First-principles data

Crystal & Symmetry & System & Functional & Remark & Result & measured \\
\hline
Mn$_{3}$TiHfGe$_{4}$ & #42 & - & r2SCAN & doubtful & net moment 0.62 μB per atom & - \\
VBiSe$_{4}$ & #52 & - & PBEsol & - & net moment 0.02 μB per atom & - \\
Sc$_{7}$P$_{3}$ & #186 & - & r2SCAN & - & volume 19.8 Å³ per atom & - \\
Al$_{2}$Au$_{2}$Sr & #129 & - & r2SCAN & - & density of states within about 0.2 eV of the Fermi level 0.416 states/eV per atom & - \\
In$_{3}$Hf$_{5}$ & #65 & - & HISS & - & density of states within about 0.2 eV of the Fermi level 0.581 states/eV per atom & - \\
TiSOCl$_{6}$ & #2 & at 3 GPa & r2SCAN+D3(BJ) & - & calculated band gap 2.50 eV & - \\
normal spinel Al$_{2}$MgO$_{4}$ & - & -1.5% uniaxial strain along [111] & MACE-MPA-0 (machine-learned potential) & - & volume 9.6 Å³ per atom & unstrained Al2MgO4 (Fd-3m): volume = 9.87 Å³/atom (diffraction) \\
GaAuPdBa & #160 & on the lattice of BaPdCuGa & WC & - & density of states within about 0.2 eV of the Fermi level 0.546 states/eV per atom; mean Fermi velocity 5.693 10⁵ m/s & - \\
CdMgSTe & #160 & - & SCAN & - & energy of formation -0.91 eV per atom & - \\
HgInLaTe$_{3}$ & #63 & - & PBEsol & - & mean electron mass 0.35 electron masses & - \\
Pb3CdSeTe3 & Cm & +1% biaxial strain in the (001) plane & PET-OMat-S (machine-learned potential) & - & energy relative to the unstrained cell 1.500 meV/atom; mean in-plane stress, positive in tension 0.694 GPa & - \\
ThSi2-type YSi2 & I41/amd & - & r2SCAN+rVV10 & - & calculated band gap 0.00 eV & YSi2 (phase not stated): band gap = 0 eV (metallic, no gap) \\
C54 TiGe2 & Fddd & - & PET-OMAD-S (machine-learned potential) & - & volume 15.5 Å³ per atom & volume = 15.97 Å³/atom (diffraction) \\
chalcopyrite AlAgSe$_{2}$ & - & +1.6% uniaxial strain along [110] & HSE06 & - & onset of strong absorption (10 per μm) 3.893 eV; reflectance at 589 nm 18.36 %; refractive index at 589 nm 2.500; extinction coefficient at 589 nm 0.001; refractive index at 193 nm 2.419; extinction coefficient at 193 nm 1.603 & unstrained AlAgSe2 (chalcopyrite, I-42d): refractive index = 2.47 \\
In$_{2}$AlN$_{2}$P & #44 & - & SevenNet-l3i5 (machine-learned potential) & - & volume 17.0 Å³ per atom & - \\
MgTe & #136 & -1% uniaxial strain along [100] & r2SCAN & - & median energy of the optical transitions 5.647 eV; energy relative to the unstrained cell -0.063 meV/atom; uniaxial stress, positive in tension 0.010 GPa & - \\
La2Fe2CoPtB4 & C222 & +1.5% uniaxial strain along [001] & r2SCAN & - & longest distance from B to its first shell of neighbours 2.122 Å; mean transverse strain -0.349 % & - \\
Ag$_{2}$CaBaAs$_{2}$ & #164 & +0.75% uniaxial strain along [11-20] & r2SCAN0 & - & calculated smallest direct gap 1.386 eV & - \\
MnTa$_{2}$S$_{2}$Se$_{4}$ & #156 & spins alternating (10-10) planes & rev-vdW-DF2 & - & density of states within about 0.4 eV of the Fermi level 0.523 states/eV per atom; largest spin moment on one atom 2.728 μB; energy relative to the ferromagnetic start -309.0 meV per Mn atom & - \\
CuS$_{2}$ & #166 & - & rev-vdW-DF2 & - & calculated band gap 0.00 eV & CuS2 (pyrite, Pa-3): band gap = 0 eV (a metal, no gap) \\
Y$_{3}$MgLi$_{2}$S$_{6}$ & #12 & +1.5% shear strain between [001] and [010] & HSE06 & - & density of states within about 0.4 eV of the Fermi level 0.207 states/eV per atom & - \\
RhRbS$_{2}$ & #166 & - & WC & - & volume 20.6 Å³ per atom & - \\
Al$_{5}$Ni$_{2}$Co$_{2}$W & #160 & - & r2SCAN & doubtful: it includes the strain energy of another functional's geometry & energy of formation -0.35 eV per atom & - \\
orthorhombic PbCsBr$_{3}$ & #62 & -2.4% uniaxial strain along [010], other dimensions held & HSE06 & - & calculated smallest direct gap 3.896 eV; median energy of the optical transitions 6.980 eV & - \\
RhCo & #62 & - & PBEsol & - & net moment 0.98 μB per atom & - \\
PtSnTiS$_{6}$ & #163 & - & SCAN+rVV10 & - & hole mass (harmonic mean over directions) 1.031 m_e & - \\
IrBaF$_{6}$ & #166 & - & HSE06 & - & net moment 0.12 μB per atom & - \\
Ga$_{2}$Zr$_{2}$Fe & #127 & - & optB88-vdW & doubtful: it includes the strain energy of another functional's geometry & energy of formation -0.42 eV per atom & - \\
YLaSbP & #160 & - & MS0 & - & energy of formation -1.48 eV per atom & - \\
B2 HfRu & Pm-3m & +3% uniaxial strain along [111] & LAK & - & volume 17.6 Å³ per atom & unstrained HfRu (Pm-3m): volume = 16.77 Å³/atom (diffraction) \\
rock salt ScP & - & - & MACE-MPA-0 (machine-learned potential) & - & longitudinal speed of sound in a polycrystal 7.649 km/s; transverse speed of sound in a polycrystal 4.657 km/s; elastic Debye temperature 576.6 K & - \\
NiCo$_{3}$ & #187 & +1% biaxial strain in the (0001) plane, other dimensions held & PBEsol+SOC & - & net moment 1.39 μB per atom & - \\